Calculated properties

formula & symmetry & case & theory & remark & result & experiment \\
\hline
triclinic NbO6SbTi & P-1 & under biaxial strain of +1% in the (001) plane & r2SCAN & - & V/N 12.5 Å^3/atom & - \\
Pb3SiGe4 & P3m1 & +0.75% uniaxial strain along [1-100] & PBE+rVV10L & - & electronic density of states near the Fermi level (within about 0.2 eV) 0.151 states/eV per atom & - \\
ZrTi7Si8 & Pmmm & - & PBEsol & - & V/N 14.6 Å^3/atom & - \\
orthorhombic Al2LuO6Sc & Pmma & under 6 GPa pressure & PBEsol & - & conduction-band effective mass 1.38 mₑ & - \\
wurtzite Si0.5Ge0.5 & - & -3.6% strain applied along the [0001] axis & PBE & doubtful; without LO-TO splitting & highest Γ-point phonon frequency 403 cm-1 & Si0.5Ge0.5 (diamond-type random alloy, Fd-3m): highest zone-centre phonon 490 cm⁻¹ (film, 300 K, Raman scattering) \\
trigonal Cu2GaO4Sc & P-3m1 & - & r2SCAN & - & V/N 11.8 Å^3/atom & - \\
trigonal AlGa5Sb6 & P3m1 & under 6 GPa pressure & r2SCAN & - & calculated minimum direct band gap 0.906 eV & - \\
trigonal Bi2Pb2Se5 & P-3m1 & under biaxial strain of -1% in the (0001) plane & HSE06@PBE & - & calculated E_g 0.81 eV & - \\
cubic Cs2PtI6 (cesium platinum iodide) & Fm-3m & biaxially strained by +2.4% in the (111) plane, cell otherwise fixed & HSE06@PBE & - & calculated E_g 1.39 eV & unstrained Cs2PtI6 (Fm-3m): optical gap 1.3 eV (powder, UV-vis-NIR with integrating sphere) \\
orthorhombic Ag2CoNa3O4 & Pmn2_1 & - & PBE+U & - & a-axis lattice constant 7.877 Å; lattice parameter b 5.922 Å; cell length c 6.107 Å & - \\
trigonal HgPb2S3 & P3m1 & - & PBEsol & - & ΔH_f -0.28 eV atom⁻¹ & - \\
cubic tungsten trioxide & - & - & WC & - & V/N 13.8 Å^3/atom & WO3 (P21/c): volume 13.22 Å³/atom (diffraction) \\
tetragonal Fe2Ni5Pt & P4/mmm & +1% strain applied along the [001] axis & PBEsol & - & mean ε_trans -0.354 % & - \\
Cd2ZnS2Se & P3m1 & +3.6% uniaxial strain along [11-20] & PBE & doubtful & static dielectric constant ε_0 10.9 & - \\
IrPdNi2Si4 & Pm & +2% biaxial strain in the (010) plane & PBE & - & electronic density of states near the Fermi level (within about 0.2 eV) 0.292 states/eV per atom & - \\
trigonal AuBiTe2 & P3m1 & - & PBE & - & V/N 37.5 Å^3/atom & - \\
rhombohedral BiS3Sb & R3m & in the unit cell of BiSbSe3 & PBE+D3(BJ) & - & lowest ω_opt(Γ) (< 0 if imaginary) 39.37 cm-1 & - \\
HfVO4 & Cmmm & +1.5% uniaxial strain along [001] & PET-OMat-S (machine-learned potential) & - & strain energy E_s 2.319 meV atom⁻¹; uniaxial stress σ (positive in tension) 4.381 GPa & - \\
Ta3NiSi4 & Pm & -4.5% biaxial strain in the (001) plane & PET-OMAD-S (machine-learned potential) & - & V/N 14.2 Å^3/atom & - \\
R-niobium pentoxide & - & - & PBEsol & - & V/N 13.9 Å^3/atom & volume 14.64 Å³/atom (diffraction) \\
monoclinic GeOP2Si & P2_1 & under biaxial strain of +1.5% in the (010) plane & PBEsol & - & V/N 19.0 Å^3/atom & - \\
6H-SiC & P63mc & +1.5% biaxial strain in the (0001) plane & GFN1-xTB (tight binding) & - & V/N 11.6 Å^3/atom & unstrained SiC (6-layer polytype, P63mc): volume 10.36 Å³/atom (diffraction) \\
trigonal MgGeN2 (magnesium germanium nitride) & P3m1 & under biaxial strain of +2% in the (0001) plane & PBEsol & - & a-axis lattice constant 3.273 Å; cell length c 5.316 Å; density 4.206 g/cm³; nearest-neighbor distance averaged over all atoms 1.890 Å; minimum first-shell distance around Ge 1.765 Å; d_max from Ge to its first coordination shell 2.023 Å & unstrained MgGeN2 (Pna21): density 4.41 g/cm³ (X-ray density, X-ray powder diffraction) \\
tetragonal Cd2HgTe3 & I-4m2 & - & PET-OMat-S (machine-learned potential) & - & ΔH_f -0.36 eV atom⁻¹ & - \\